Calculated properties

1. Ti2Si3C5 in P3m1: r2SCAN ε∞ (isotropic average) 10.33, orientationally averaged refractive index in the long-wavelength limit 3.214
2. Ba4HfSnNb2O12 in P4/mmm, No. 123: PBEsol atomic volume 13.9 Å³/atom
3. SrAl4 in I4/mmm, No. 139, under biaxial strain of +1.5% in the (110) plane: PBEsol a 4.427 Å, c lattice constant 11.37 Å, volumetric mass density 2.917 g/cm^3, mean nearest-neighbour (NN) spacing 2.800 Å, minimum distance from Al to its nearest neighbors 2.631 Å, maximum first-shell Al–neighbour separation r_max 2.688 Å [measured: unstrained SrAl4 (I4/mmm): a = 4.461, c = 11.209 Å, density = 2.948 g/cm³ (X-ray density)]
4. HfW2Si6 in C2/m, No. 12: TPSS density of states within about 0.2 eV of the Fermi energy 0.218 states/eV per atom
5. B2 CuPd in Pm-3m, No. 221, under biaxial strain of +1% in the (001) plane: PBEsol (remark: doubtful) density of states within about 0.2 eV of the Fermi energy 0.713 states/eV per atom
6. AgInPCl in P3m1, No. 156: PET-OMAD-S+D3(BJ) (machine-learned potential) atomic volume 24.9 Å³/atom
7. Mg3Zn2O5 in R-3m, No. 166, uniaxial strain ∥ [1-100]: -2%: r2SCAN calculated minimum direct energy gap 3.096 eV
8. L12 Ni3Mn in Pm-3m, No. 221: PBEsol total magnetic moment per atom 1.13 μB/atom [measured: saturation moment per atom = 1.1 μB (Cu3Au type, 0 K, ordered)]
9. MnS2 in Pnnm, No. 58: PBEsol (remark: not the ground state) total magnetic moment per atom 0.29 μB/atom
10. SnSiO4 in Cmmm, No. 65: GW (G₀W₀@PBEsol) calculated band gap 3.72 eV
11. VOs6B3 in Cm, No. 8: PBE atomic volume 11.7 Å³/atom
12. spinel MgGa2O4 in Fd-3m, No. 227, under biaxial strain of -3% in the (001) plane: PBE atomic volume 10.7 Å³/atom
13. Ni2OSBr2 in Pmm2: rev-vdW-DF2 a 3.300 Å, b 4.270 Å, c lattice constant 7.874 Å, volumetric mass density 4.867 g/cm^3, mean nearest-neighbour (NN) spacing 2.213 Å
14. SiGe3O8 in Pmmm, No. 47: SevenNet-l3i5 (machine-learned potential) configurational energy (Immm ordering taken as zero) 9.903 meV/atom
15. SnGeSi2O8 in Imm2, No. 44, under biaxial strain of -1.2% in the (100) plane: PBEsol elastic strain energy 5.781 meV/atom, mean biaxial stress (tension positive) -8.086 GPa
16. Zr3TiO6Se2 in Pm, at 12 GPa: PBE calculated minimum direct energy gap 1.114 eV
17. BiSb3Te6 in R3m, No. 160: LDA atomic volume 31.4 Å³/atom
18. Nb2C in P-3m1, No. 164: AM05 density of states within about 0.2 eV of the Fermi energy 0.468 states/eV per atom, Fermi-surface average of vF 2.971 10⁵ m/s
19. HfTeSe in P3m1, No. 156, in the unit cell of PdTeSe: LDA density of states within about 0.2 eV of the Fermi energy 0.323 states/eV per atom, Fermi-surface average of vF 4.844 10⁵ m/s
20. PtSn4 in Ccce: AM05 calculated band gap 0.00 eV [measured: band gap = 0 eV (orthorhombic PtSn4 type, metallic, no gap)]
21. Mn6Ga2CN in P4/mmm, No. 123: PET-OMat-S (machine-learned potential) bulk elastic modulus 157 GPa
22. HgBe3S2Te2 in P3m1, No. 156: PET-OMat-S (machine-learned potential) Voigt–Reuss–Hill shear modulus 30.49 GPa, VRH Young's modulus 78.08 GPa, C11 94.35 GPa, C12 42.23 GPa, C13 30.48 GPa, C33 142.9 GPa
23. Co7Si4 in P-6m2, No. 187: MACE-MPA-0 (machine-learned potential) bulk elastic modulus 216 GPa
24. In3Cu5O4 in C2/m, No. 12: revTPSS (remark: doubtful: it includes the strain energy of another functional's geometry) ΔEf -0.29 eV per atom